* SnCdSSe (Pmm2, No. 25): revPBE calculated minimum vertical band gap 1.173 eV
* HfSO₄, two-dimensional (2D) nanosheet: revPBE (remark: doubtful: the gap is so narrow that the bands may be crossed or inverted) calculated minimum vertical band gap 0.258 eV
* CuAgAl2Se4 (I-4), -2% biaxial strain in the (001) plane: PBE0 calculated minimum vertical band gap 2.933 eV
* Ge₄SSe₂Te (Pm, No. 6), +1.12% shear strain between [100] and [010]: rev-vdW-DF2 calculated minimum vertical band gap 0.649 eV
* TiO₂ (Fd-3m, No. 227), -0.8% uniaxial strain along [001]: HSE06 calculated minimum vertical band gap 4.748 eV [expt.: unstrained TiO2 (anatase, I41/amd): smallest direct gap = 3.5 eV]
* Na₃AsS₄ (I-43m, No. 217), on the lattice of Na3PS4: LDA calculated minimum vertical band gap 1.092 eV
* Al₆Se₅S, two-dimensional (2D) nanosheet: SCAN calculated minimum vertical band gap 2.297 eV
* ZrS₂, two-dimensional (2D) nanosheet, +1% biaxial strain in its plane: PBE0@PBE calculated minimum vertical band gap 3.544 eV
* GeSi₂ (Imm2, No. 44), at 1 GPa: r2SCANh calculated minimum vertical band gap 1.738 eV
* Mn2PCl (R-3m), at 4.5 GPa: PBE calculated minimum vertical band gap 0.765 eV
* pyrite-type RuTe₂, +1% biaxial strain in the (001) plane: B3LYP calculated minimum vertical band gap 1.434 eV
* thenardite (Na₂SO₄) (Fddd, No. 70): rSCAN calculated minimum vertical band gap 5.997 eV
* orthorhombic perovskite BaPbO₃: r2SCAN calculated minimum vertical band gap 0.297 eV
* Zn4HgTe5 (Imm2): PBE0@PBE calculated minimum vertical band gap 1.994 eV
* ZrHfO4 (P-4m2): GW (G0W0 from PBEsol) calculated minimum vertical band gap 6.142 eV
* HfW2S3Se3, sheet, +0.5% biaxial strain in its plane: r2SCAN calculated minimum vertical band gap 0.651 eV
* Sn3PtS8 (C2/m): HSE06 calculated minimum vertical band gap 1.810 eV
* InAl₂GaPAs₃ (Pm, No. 6), +1.5% biaxial strain in the (001) plane: HSE06@PBE calculated minimum vertical band gap 1.717 eV
* YInGa2O6 (P-3m1), on the lattice of ScInGa2O6: PBEsol calculated minimum vertical band gap 2.573 eV
* GeInSbTe₄, two-dimensional (2D) nanosheet, on the lattice of GeBiSbTe4: LDA calculated minimum vertical band gap 0.709 eV
* cubic SrTiO₃: LDA calculated minimum vertical band gap 2.177 eV [expt.: smallest direct gap = 3.75 eV (cubic perovskite, Γ-Γ)]
* YScAl₂O₆ (I-42m, No. 121): HSE06 calculated minimum vertical band gap 4.698 eV
* TiAsCl (P3m1, No. 156), -1% biaxial strain in the (0001) plane: PBEsol0 calculated minimum vertical band gap 2.115 eV
* BaZrPb₂O₇ (Imma, No. 74): PBEsol calculated minimum vertical band gap 0.549 eV
* RbPbBr₃ (Pm-3m, No. 221), at 2 GPa: HSE06@PBE calculated minimum vertical band gap 1.217 eV
* In₃GaAs₄ (P3m1, No. 156): HSE06 calculated minimum vertical band gap 0.391 eV [expt.: In3GaAs4 (alloy, F-43m): band gap = 0.57 eV (13 K, photoluminescence)]
* α-cristobalite GeO₂: PBE0@PBE calculated minimum vertical band gap 6.077 eV [expt.: GeO2 (rutile, P42/mnm): band gap = 4.6 eV (single crystal, spectroscopic ellipsometry)]
* In2AlP2As (Imm2), -3% uniaxial strain along [010], other dimensions held: PBEsol calculated minimum vertical band gap 1.044 eV
* YInN₂ (R-3m, No. 166): WC calculated minimum vertical band gap 1.944 eV
* fluorite CdF2 (Fm-3m): LDA calculated minimum vertical band gap 3.332 eV [expt.: smallest direct gap = 8.7 eV]
* 3R-MoSSe (R3m): GW (G0W0 from PBE) calculated minimum vertical band gap 2.148 eV
* SrAl2ZrO6 (R32): PBE calculated minimum vertical band gap 3.540 eV